First-principles data

- V₃B₂ [P4/mbm]: r2SCAN direction-averaged CLTE at 300 K (full QHA with r2SCAN) 5.4 10⁻⁶/K, absolute ratio of negative- to positive-Grüneisen mode contributions to thermal expansion at 300 K, calculated with r²SCAN 0.00 %
- SiTe3 [Pnma]: r2SCAN+rVV10 mass density 5.09 g/cm^3, energy relative to competing phases 74 meV atom⁻¹, cohesive energy per atom 3.05 eV per atom
- AgYBaSe₃ [Cmcm]: r2SCAN+rVV10 lowest E_f (antisite pair) 2.02 eV
- Y₂CaTe₄ [P2/m]: r2SCAN+rVV10 Eb (hydrogenic donor) 37.7 meV, orbit radius of a donor electron in the hydrogenic model 12.8 Å, static dielectric constant for point-charge screening 14.3
- NiNaAsO₄ [R3̄]: r2SCAN cell volume per atom 13 A^3/atom
- Cr2C [Pnnm]: PBEsol ΔHf -0.2 eV per atom
- AgHg2GaSe4 [I-42m]: r2SCAN+rVV10 mass density 6.96 g/cm^3, energy relative to competing phases 14 meV atom⁻¹, cohesive energy per atom 2.68 eV per atom, density of states at the Fermi level 0.00 per eV per atom
- Ir₂AgS₄ [Fd3̄m], neutral Vac_Ir center: r2SCAN total magnetic moment change ΔM upon vacancy formation 0.00 Bohr magnetons
- MoLaGe₃ [P6₃/mmc], (213̄0) surface plane: r2SCAN work function 4.2 eV
- IrTi₁₅Si₁₆ [Cm]: r2SCAN calculated energy band gap 0.0 eV
- MgCs₂Cl₄ [I4/mmm]: PBE0 calculated energy band gap 6.9 eV
- Mo₂ZnO₄ [Ima2]: r2SCAN maximum magnetic moment on an individual atom 0.66 Bohr magnetons, μ0M 0.00 T, magnitude of the spin polarisation P at the Fermi energy 0.00 %
- Cu₂Sc [I4/mmm]: PBEsol ΔHf -0.3 eV per atom
- Sc₂SiSe₄ [Fd3̄m]: r2SCAN+rVV10 mass density 4.21 g/cm^3, energy relative to competing phases 215 meV atom⁻¹, cohesive energy per atom 4.73 eV per atom
- AlPd₅Ge [P4/mmm], (100) surface plane: r2SCAN (remark: on (100), nearest to Pd) r2SCAN H₂S* dissociation barrier 0.44 eV, energy of dissociatively adsorbed H₂S with adjacent fragments, using the r²SCAN functional -1.34 eV, TS energy for H₂S bond scission calculated with the r2SCAN meta-GGA -0.318 eV
- SnPtSr [Pnma]: r2SCAN ΔHf -0.9 eV per atom
- As₄Se₃ [Pnma]: CCSD(T) on pairs of molecules (with Hartree-Fock, MP2 and D4 for the rest) coupled-cluster CCSD(T) lattice energy E_latt 126 kJ mol⁻¹
- Ba3Te4O11 [P-1]: HSE06 magnetization M 0.0 μB/atom
- VGe₂ [P6₂22]: r2SCAN magnetization M 0.1 μB/atom
- TlTaS3 [Pnma]: r2SCAN ΔHf -1.0 eV per atom
- Sn₃CuCa [Cmmm], (111) surface plane: r2SCAN surface energy 0.6 J m⁻²
- AlMo₂Nb₂C₃ [P6₃/mmc], Pᵢ center: r2SCAN effective volume of one added phosphorus atom 10.5 Å³, change in total cell magnetisation on addition of one phosphorus atom 0.00 Bohr magnetons
- SnHf₃ [I4/mmm], Clᵢ center: r2SCAN binding energy Eb of one inserted Cl atom -0.51 eV, effective volume of one added chlorine atom 21.0 Å³, change in total cell magnetisation on addition of one chlorine atom 0.00 Bohr magnetons
- In4SnBi4 [I4/m]: r2SCAN+rVV10 cell volume per atom 29 A^3/atom
- Ga₄Cu₁₅Ge [P4/mmm], (115) surface plane: BEEF-vdW, on RPBE's structures (remark: relaxed again to a volume 8% larger than its try's) E_ads of OH (BEEF-vdW) 0.10 eV, Cl adsorption energy (BEEF-vdW) -0.88 eV, BEEF-vdW adsorption energy of Cl relative to that of OH -0.98 eV
- BaLa3Sc4O11(OH) [Pm]: HSE06 magnetization M 0.0 μB/atom
- Rh₂FeSe₄ [C2/m]: r2SCAN+rVV10 maximum magnetic moment on an individual atom 3.21 Bohr magnetons, μ0M 0.00 T, magnitude of the spin polarisation P at the Fermi energy 0.00 %, lowest energy among non-FM spin configurations, referenced to FM -55 meV per magnetic atom
- HgMgS₂ [P4̄m2]: r2SCAN+rVV10 mass density 5.01 g/cm^3, energy relative to competing phases 57 meV atom⁻¹, cohesive energy per atom 3.09 eV per atom
- Ta₂₄Y₇ErN₄₈ [Cm]: r2SCANh cell volume per atom 11 A^3/atom
- Sc₃RbS₄ [P6₃/mmc]: r2SCAN elongation of the Wulff shape 1, flatness of the minimum-surface-energy crystal shape 1.447, surface area fraction of the dominant form on the equilibrium crystal shape 38 %, weighted surface energy of the Wulff shape 0.65 J m⁻², formation energy ΔEf for a 5 nm crystallite -1.934 eV per atom, sphericity of the Wulff shape 0.90
- TiHf₄N₅ [R3̄m], Cᵢ center: r2SCAN change in total cell magnetisation on addition of one carbon atom 0.00 Bohr magnetons
- wurtzite-stannite Cu2ZnGeS4 [Pmn21]: HSE06 calculated minimum direct energy gap 1.80 eV, calculated band gap in the presence of spin-orbit coupling 1.80 eV; vs measured: smallest direct gap 2.38 eV (300 K, electrolyte electroreflectance), band gap 2.04 eV (orthorhombic)